PBE+U run on Y2Mo4O15 in P21/c finished: lattice parameter a = 7.005 Å, cell parameter along the b axis = 9.663 Å, unit-cell edge length c = 10.738 Å, β = 104.67 degrees [observed: a = 6.811, b = 9.583, c = 10.512 Å (monoclinic, single crystal, 293 K, single-crystal X-ray diffraction, on the paper's own axes)]
r²SCAN0 run on lead fluoride in Fm-3m finished: lattice parameter a = 5.903 Å [observed: a = 5.927 Å (β, fluorite type)]
DFT (r2SCAN) run on B11 TiAu in P4/nmm finished: lattice parameter a = 3.327 Å, unit-cell edge length c = 6.083 Å [observed: a = 3.335, c = 6.028 Å]
HSEsol run on hausmannite (manganese(II,III) oxide) finished: lattice parameter a = 5.702 Å, unit-cell edge length c = 9.383 Å [observed: a = 5.76, c = 9.41 Å (hausmannite)]